First-principles data

Ga2Al4O9 (space group P-3c1, trigonal) | r2SCAN | highest mode slope 3.9 cm-1/GPa | highest mode Gruneisen parameter 1.17 | least Gruneisen parameter of modes from 50 cm-1 0.73 | bulk modulus 249 GPa
MgZr3N (space group Pm-3m) | r2SCAN | highest mode slope 7.6 cm-1/GPa | highest mode Gruneisen parameter 1.94 | least Gruneisen parameter of modes from 50 cm-1 0.86 | bulk modulus 132 GPa
rock-salt zinc monoxide | r2SCAN | highest mode slope 5.2 cm-1/GPa | highest mode Gruneisen parameter 4.16 | least Gruneisen parameter of modes from 50 cm-1 4.16 | bulk modulus 193 GPa; vs expt.: bulk modulus 194 GPa (powder, 300 K, high-pressure X-ray diffraction)
graphite (carbon) (space group P63/mmc, hexagonal) | r2SCAN+rVV10 | highest mode slope 6.6 cm-1/GPa | highest mode Gruneisen parameter 0.16 | least Gruneisen parameter of modes from 50 cm-1 -0.05 | bulk modulus 38 GPa; vs expt.: bulk modulus 34 GPa (graphite, crystalline graphite)
ZrRuSb (space group F-43m) | r2SCAN | highest mode slope 2.4 cm-1/GPa | highest mode Gruneisen parameter 1.94 | least Gruneisen parameter of modes from 50 cm-1 1.94 | bulk modulus 147 GPa
Bi2CoMnO6 (space group C2/c) | r2SCAN+U | highest mode slope 7.0 cm-1/GPa | highest mode Gruneisen parameter 1.44 | least Gruneisen parameter of modes from 50 cm-1 -0.37 | bulk modulus 128 GPa
calcite-type vanadium(III) borate | r2SCAN+U | highest mode slope 4.1 cm-1/GPa | highest mode Gruneisen parameter 0.66 | least Gruneisen parameter of modes from 50 cm-1 -0.42 | bulk modulus 198 GPa
Mg2P2Se6 (space group R-3, rhombohedral) | r2SCAN+rVV10 | highest mode slope 3.1 cm-1/GPa | highest mode Gruneisen parameter 0.14 | least Gruneisen parameter of modes from 50 cm-1 0.1 | bulk modulus 23 GPa